DFT results

tetragonal HfSnSi2O8 (#82) | DFT (PBEsol) | average volume per atom 9.8 Å^3/atom
monoclinic Li4As3PSe8 (#8) | DFT (r2SCAN) | average volume per atom 22.2 Å^3/atom
Na2InAgH4O4 (I-42m) | MACE-MPA-0 (machine-learned potential) (remark: doubtful: it relaxed to a cell whose proportions differ from the given one's by over 8%) | average volume per atom 13.5 Å^3/atom
cubic Sn3SiC4 (#215) | DFT (PBE) | average volume per atom 14.7 Å^3/atom
monoclinic Ni3Pd5Ag2Cu2In4 (#8) | DFT (r2SCAN) | average volume per atom 15.2 Å^3/atom
rhombohedral Al4P2AsSb (#160) | PET-OMat-S (machine-learned potential) | average volume per atom 23.6 Å^3/atom
rhombohedral Cd5STe4 (#160) | DFT (PBEsol) | average volume per atom 32.3 Å^3/atom
tetragonal WTiO4 (#119) | DFT (PBE) | average volume per atom 11.2 Å^3/atom
Ba2ZrTiO6 (P4mm) | PBEsol+U | average volume per atom 13.8 Å^3/atom
LaYAl2O6 (R32) | DFT (PBE) | average volume per atom 10.8 Å^3/atom
Cs4Bi3Cl3 (Cm) | MACE-MPA-0 (machine-learned potential) | average volume per atom 50.5 Å^3/atom
LaB6 (Pm-3m) | PET-OMat-S (machine-learned potential) | average volume per atom 10.2 Å^3/atom [experimental value: volume 10.26 Å³/atom (diffraction)]
Na2AuSb (Cmcm) | PET-OMat-S (machine-learned potential) | average volume per atom 26.4 Å^3/atom [experimental value: volume 25.62 Å³/atom (diffraction)]
monoclinic In5Ga3Al2Sb10 (#6) | PET-OMAD-S (machine-learned potential) | average volume per atom 31.6 Å^3/atom
rhombohedral In2GaAlO6 (#146) | SevenNet-0 (machine-learned potential) | average volume per atom 11.1 Å^3/atom
Ti6GaAl5 (C2/m) | PET-MAD-S 1.6 (machine-learned potential) | average volume per atom 16.0 Å^3/atom